Mn₃FeCo₁₂ in P4/mmm by MEAM (force field) -> average volume per atom 11.2 Å³ per atom
zincblende indium monoantimonide, -2% uniaxial deformation along [110] by PBE -> average volume per atom 36.2 Å³ per atom [experiment: unstrained InSb (F-43m): volume = 33.85 Å³/atom (diffraction)]
Cs₂RbInF₆ in Fm-3m by HSE06@PBE -> computed band gap 7.34 eV
In₂Ga₃Al₃N₈ in Pm, (100) biaxial strain, ε = +1% by r2SCAN -> computed E_g (direct) 1.883 eV
TaNbCN in P3m1 by SCAN -> near-Fermi-level density of states (DOS, window half-width ≈ 0.2 eV) 0.476 states/eV per atom, ⟨v_F⟩ 3.971 10⁵ m/s
Mg2CdZnO4 in Pm, -0.8% biaxial strain in the (001) plane by r2SCAN -> average volume per atom 12.7 Å³ per atom
Y6CoBr10 in P-1, -1% uniaxial strain along [100] by PBE (remark: doubtful: the cells may differ in a second way, such as a distortion that only some of them made, so their differences needn't come from the stated change) -> largest on-site spin moment 0.091 μB
θ-TaN in P-6m2 by PBE -> lowest optical phonon frequency at Γ (imaginary shown as negative) 512.1 1/cm
YSc₂N₃ in P-3m1, -1% uniaxial deformation along [0001] by r2SCAN -> strain energy per atom 1.465 meV per atom, uniaxial stress (tension positive) -3.760 GPa
Ba3CaTa2O9 in P-3m1 by PBEsol -> formation energy from the elements -3.14 eV atom⁻¹
Cd3SeTe2 in Imm2, +0.75% biaxial strain in the (010) plane by r2SCAN -> computed band gap 0.99 eV
niobium monoarsenide in Fm-3m by WC -> average volume per atom 18.1 Å³ per atom [experiment: NbAs (I41md): volume = 17.39 Å³/atom (diffraction)]
Sb₃GaPAs₃ in Pmm2 by r2SCAN -> near-Fermi-level density of states (DOS, window half-width ≈ 0.2 eV) 0.195 states/eV per atom
MgS₃ in Pmm2 by HSE06 -> computed band gap 0.00 eV
AgInSn₂ in P-6m2 by LDA -> formation energy from the elements 0.07 eV atom⁻¹
rutile titanium(IV) oxide in P4₂/mnm, (001) biaxial strain, ε = -1% by revPBE -> strain energy per atom 2.157 meV per atom, mean biaxial stress (tension positive) -3.238 GPa
Sn₂Se₃Te, two-dimensional crystal, in the unit cell of Pt₂Se₃Te by PBE+D3(BJ) -> average nearest-neighbor distance 2.757 angstrom, height difference Δz between the highest and lowest atoms 9.700 angstrom, ⟨d⟩ from the Sn site to its 6 NNs 2.773 angstrom
tetragonal zirconium trialuminide, (001) biaxial strain, ε = +1.5% by EAM (force field) -> strain energy per atom 0.381 meV per atom, mean biaxial stress (tension positive) 0.153 GPa
Sn₃Ge₄Si₃ in Cm, ε_biax = +3% in the (11-20) plane, all other strains zero by PET-MAD-S 1.6 (machine-learned potential) -> strain energy per atom 19.74 meV per atom, mean biaxial stress (tension positive) 3.869 GPa
rocksalt rubidium bromide by HSE06 -> computed E_g (direct) 5.327 eV [experiment: band gap = 7.4 eV (rocksalt)]
Na₂Li₂OSe in R-3m by PBEsol -> average volume per atom 17.4 Å³ per atom
t-hafnium(IV) oxide by r2SCAN -> density 10.50 g/cm³, lattice parameter along the a axis 3.577 angstrom, cell length c 5.203 angstrom, ⟨d⟩ from the Hf site to its 4 NNs 2.059 angstrom [experiment: HfO2 (phase not stated): density = 10.2 g/cm³]
CdZnS2 in Pmc21 by PBE (remark: without LO-TO splitting) -> highest-frequency Γ mode without LO–TO splitting 307 1/cm
CoVNb₂O₈ in Cmm2 by PBE+U -> lattice parameter along the a axis 6.620 angstrom, b-axis lattice constant 6.745 angstrom, cell length c 6.181 angstrom